r2SCAN gives Tm5As2S4 (211) [No. 10] a specific surface energy of 0.65 J m-2.

an independent-particle absorption spectrum (r2SCAN+D4, shifted to HSE06's gap) predicts that Ge6S7 [No. 63] has a calculated absorption onset offset E_onset − E_g of 0.09 eV, a birefringence at a wavelength of 589 nm of 0.049 and a real refractive index (589 nm) of 2.60.

r2SCAN gives Sc3AlO [Pm-3m] (spin-orbit: if heavy) a 300 K resistivity of 8-nm-wide square nanowires from r2SCAN, corrected for spin-orbit interaction where applicable of 50.1 μΩ·cm.

HSE06 predicts that Cs4SrO3 [No. 61] has a calculated electronic band gap of 2.07 eV.

AMSET without the carriers' screening of phonons (r2SCAN's bands fitted to HSE06's, with spin-orbit coupling) gives LaP [No. 194] (temperature: 900, bands: hse06, carriers: electrons, doping: 19) an AMSET-predicted Seebeck coefficient α at 900 K for 10¹⁹ cm⁻³ electron doping of -155 uV/K, a (S²σ)_max (n-type, T = 900 K, AMSET) of 19.6 μW/(cm K²), a maximum n-type power factor along the best axis at 900 K (AMSET) of 28.0 μW/(cm K²) and a maximum n-type thermoelectric figure of merit at 900 K for an assumed κ_L of 0.76.

PBEsol predicts that Sc5Se4 [No. 166] has a bulk elastic modulus of 82 GPa.

r2SCAN, without spin-orbit coupling, averaged at 300 K gives Tl2SrF4 [No. 139] an average hole effective mass of 1.75 mₑ.

HSE06 predicts that CaTh2O5 [No. 14] has a total magnetic moment per atom of 0.00 Bohr magnetons per atom.

r2SCAN predicts that SrCN2 [No. 58] has a V/N of 17.0 Å3/atom. As measured, SrCN2 (R-3m) has a volume of 17.12 Å³/atom (293 K, diffraction).

r2SCAN predicts that KNiF5 [No. 33] has a theoretical density of 3.32 g/cm3, a formation energy ΔE_cp relative to the most competing phases of 11 meV per atom and an energy of cohesion of 3.57 eV atom⁻¹.

r2SCAN gives Ba2SrPbMn3O10 [No. 36] a bulk elastic modulus of 96 GPa.

r2SCAN predicts that the (211) surface of TiNiZn2 [Fm-3m] (no spin) has an electron work function of 4.28 eV.